Simulation summary

SevenNet-l3i5 (machine-learned potential) predicts that cubic Li3SeF (space group Pm-3m) has a volume per atom of 13.0 Å³ per atom.
DFT (r2SCAN) gives trigonal CaAl2Si2O8 (CAS2) (space group P-3) a volume per atom of 12.8 Å³ per atom. As measured, CaAl2Si2O8 (P-1) has a volume of 12.85 Å³/atom (diffraction).
DFT (r2SCAN) gives AlB2-type NbB2 (space group P6/mmm) a volume per atom of 9.3 Å³ per atom.
DFT-PBEsol predicts that BaZnSi3 (space group I4mm) has a volume per atom of 19.8 Å³ per atom.
DFT (r2SCAN) predicts that tetragonal Ga2S2Te (space group I41md) has a volume per atom of 26.1 Å³ per atom.
hybrid DFT (HSE06) gives orthorhombic BaZrO3 (BZO) (space group Imma) a volume per atom of 14.7 Å³ per atom. Measurements on BaZrO3 (Pm-3m) find a volume of 14.73 Å³/atom (diffraction).
hybrid DFT (HSE06) gives CsI2Cl (space group R-3m) a volume per atom of 47.3 Å³ per atom.
hybrid DFT (HSE06) gives L10 TaIr a volume per atom of 15.7 Å³ per atom. Experiment gives TaIr (Pmma) a volume of 15.47 Å³/atom (diffraction).
DFT (r2SCAN) gives antiperovskite Mg3NAs a volume per atom of 14.9 Å³ per atom.
PET-MAD-S 1.6 (machine-learned potential) gives tetragonal Ti3Cu (space group I4/mmm) a volume per atom of 15.6 Å³ per atom. In experiments on Ti3Cu (P4/mmm), the volume is 15.53 Å³/atom (diffraction).
Stillinger-Weber (force field) gives orthorhombic Hg2SeTe (space group Pmn21) a volume per atom of 30.8 Å³ per atom.
hybrid DFT (HSE06) predicts that orthorhombic WHfO4 (space group Imm2) has a volume per atom of 19.6 Å³ per atom.